Calculations on fersmite (calcium metaniobate) (r2SCAN-optimized structure) with LC-ωPBE yield a computed band gap of 10.99 eV.

Measurements on YB6 (Pm-3m) find a = 4.113 Å (cubic, CsCl type). Calculations on yttrium hexaboride (space group Pm3̄m) with DFT-PBEsol yield a lattice constant a of 4.075 Å.

With rev-vdW-DF2, we obtain for rubidium hexafluorozirconate (space group P3̄m1) a computed band gap of 6.89 eV.

Calculations on BaSn2S5 (space group Pccn) with MS2 yield a computed least direct gap of 1.99 eV.

Experimentally, Cu2ZnSnSe4 (I-4) has a formation enthalpy of -392 kJ/mol, or -0.5079 eV/atom (calorimetry of direct synthesis from the elements). With r2SCAN+D3, we obtain for stannite-type copper zinc tin selenide an energy of formation of -0.45 eV per atom.

In the lab, LaNi5 (P6/mmm) shows a formation enthalpy of -0.2745 eV/atom (CaCu5 type). With MS2, we obtain for CaCu5-type lanthanum pentanickel (space group P6/mmm) an energy of formation of -0.21 eV per atom.

As measured, RbMnF3 (Pm-3m) has a = 4.25 Å. With hybrid DFT (HSE06), we obtain for perovskite RbMnF3 (space group Pm-3m) a lattice constant a of 4.258 Å.

With r2SCANh, we obtain for lithiophilite (lithium manganese(II) phosphate) a computed least direct gap of 5.01 eV.

In the lab, TaV2 (Fd-3m) shows a = 7.16 Å (MgCu2 type, neutron diffraction). Calculations on C15 TaV2 (space group Fd-3m) with RPBE yield a lattice constant a of 7.180 Å.

As measured, Li2O (Fm-3m) has a bulk modulus of 89 GPa (room temperature or extrapolated to static limit). With optB88-vdW, we obtain for antifluorite dilithium oxide a bulk modulus of 83 GPa.

When IrS2 (Pnma) is measured, the optical gap is 0.9 eV (298 K). Calculations on iridium disulphide (space group Pnma) (r2SCAN-optimized structure) with G0W0 from r2SCAN yield a computed band gap of 1.01 eV.

When V3Ga (Pm-3n) is measured, a = 4.82 Å (A15). With r2SCANh, we obtain for A15 vanadium-gallium a lattice constant a of 4.863 Å.

Experiment gives SbI3 (R-3) a band gap of 2.2 eV. Calculations on rhombohedral SbI3 (space group R-3) (on the r2SCAN+rVV10 structure) with G0W0 from r2SCAN, plus r2SCAN's shift by spin-orbit coupling yield a computed band gap of 2.57 eV.

Calculations on CaFe₄Sb₁₂ skutterudite with PBE+U yield a spin moment of Fe of 2.45 μB.

When LuPd3 (Pm-3m) is measured, the volume is 16.43 Å³/atom (diffraction). Calculations on L12 LuPd₃ with DFT (LDA) yield a volume of 15.7 Å³ per atom.

With DFT-PBE, we obtain for EuF2 (space group Fm-3m) a spin moment of Eu of 6.75 μB.

Calculations on orthorhombic ZnSiN2 (space group Pna21) (on the r2SCAN structure) with HSE06 with spin-orbit coupling yield a computed band gap of 4.85 eV.

Calculations on PbBrF (space group P4/nmm) with B3LYP (remark: it relaxed far from the starting structure; from a calculation that gave no moduli) yield an elastic constant C11 of 38.6 GPa, an elastic constant C12 of 11.0 GPa, an elastic constant C13 of 0.4 GPa, an elastic constant C33 of 0.6 GPa, an elastic constant C44 of 0.0 GPa and an elastic constant C66 of 13.0 GPa.

In the lab, Hf2Cu (I4/mmm) shows a = 3.17, c = 11.133 Å (diffraction). Calculations on MoSi2-type Hf2Cu (space group I4/mmm) with B3LYP yield a lattice constant a of 3.196 Å and a lattice constant c of 11.412 Å.

As measured, AlP (F-43m) has a band gap of 2.42 eV (zincblende, 300 K, indirect). Calculations on zinc-blende AlP (space group F-43m) with DFT-PBE yield a computed band gap of 1.63 eV.

In experiments on Y2Ti2O7 (Fd-3m), the bulk modulus is 170.7 GPa (single crystal, resonant ultrasound spectroscopy). With optB86b-vdW, we obtain for pyrochlore yttrium dititanate (space group Fd3̄m) a bulk modulus of 195 GPa.

In experiments on CrCl3 (C2/m), a = 5.959, b = 10.321, c = 6.114 Å (monoclinic layered, 298 K, single crystal diffraction, on the paper's own axes). Calculations on monoclinic chromic chloride with PBE+D3 (remark: D3 may have made this false) yield a lattice constant a of 5.955 Å, a lattice constant b of 10.310 Å, a lattice constant c of 6.084 Å and a cell angle β of 108.40 degrees.

With G0W0 from PBE, we obtain for KBaB₅O₉ (space group P2₁/c) (r2SCAN-optimized structure) a computed band gap of 7.98 eV.

Calculations on copper(II) metaarsenite (space group P4₂/mbc) with r2SCAN+D3 yield an isotropic shear modulus of 17.7 GPa, an isotropic Young's modulus of 46.6 GPa, an isotropic Poisson's ratio of 0.315, an elastic constant C11 of 42.9 GPa, an elastic constant C12 of 36.4 GPa and an elastic constant C13 of 22.0 GPa.

As measured, NiFe2O4 (Fd-3m) has a formation enthalpy of -1081.1 kJ/mol. With LAK, we obtain for inverse spinel diiron nickel tetraoxide (space group Imma) an energy of formation of -1.77 eV per atom.

As measured, ZnSb (Pbca) has a band gap of 0.56 eV (298 K, from conductivity slope or optical absorption edge, not stated which). With DD-r2SCANH, we obtain for orthorhombic zinc monoantimonide (space group Pbca) (r2SCAN-optimized structure) (remark: without spin–orbit coupling, which may invert its bands) a computed band gap of 0.53 eV.

When Cu2NiSn (Fm-3m) is measured, a = 5.958 Å (Cu2MnAl type). With r2SCAN+rVV10, we obtain for Heusler Cu₂NiSn a lattice constant a of 5.973 Å.

Measurements on CuCl (F-43m) find a highest zone-centre phonon of 173 cm⁻¹ (single crystal, 80 K, Raman). Calculations on zinc-blende CuCl (space group F-43m) with optB86b-vdW (remark: without LO-TO splitting) yield a top optical phonon of 151 cm⁻¹.

With LAK, we obtain for LiBH4 (space group Pnma) a lattice constant a of 7.085 Å, a lattice constant b of 4.387 Å and a lattice constant c of 6.642 Å.

Calculations on NaMnF3 (space group Pnma) with RPBE yield a spin moment of Mn of 4.22 μB.

Measurements on NiSe2 (Pa-3) find a volume of 17.67 Å³/atom (diffraction). With MACE-MPA-0 (a learned potential that was trained on PBE), at its own relaxed structure and not DFT's, we obtain for pyrite-type nickel diselenide a volume of 17.3 Å³ per atom.

As measured, La2Ti2O7 (P21) has a band gap of 3.8 eV (monoclinic perovskite). With hybrid DFT (HSE06), we obtain for lanthanum dititanate (space group P2₁) (r2SCAN-optimized structure) a computed least direct gap of 4.50 eV.